Simulation summary

NaLaZr2O6 (No. 44) | PET-MAD-S 1.6 (machine-learned potential) | volume 13 A^3/atom
HfTiZr2O8 (I-42m), -1.5% uniaxial strain along [001] | DFT-PBE | volume 11 A^3/atom
YLuO3 (No. 194) | r2SCAN+rVV10 | volume 15 A^3/atom
ZrGa (No. 62) | PET-MAD-S 1.6 (machine-learned potential) | volume 19 A^3/atom [measured: ZrGa (I41/amd): volume 19.20 Å³/atom (diffraction)]
α-PbO | rev-vdW-DF2 | volume 20 A^3/atom [measured: volume 19.64 Å³/atom (diffraction)]
NbP (No. 187), biaxially strained by +1.5% in the (0001) plane | DFT-PBEsol | volume 16 A^3/atom
ordered NaBr0.25Cl0.75 (No. 221), biaxially strained by +4.5% in the (001) plane | DFT-PBE | volume 26 A^3/atom
Ti3V2CN4 (No. 166) | PET-OMat-S (machine-learned potential) | volume 9 A^3/atom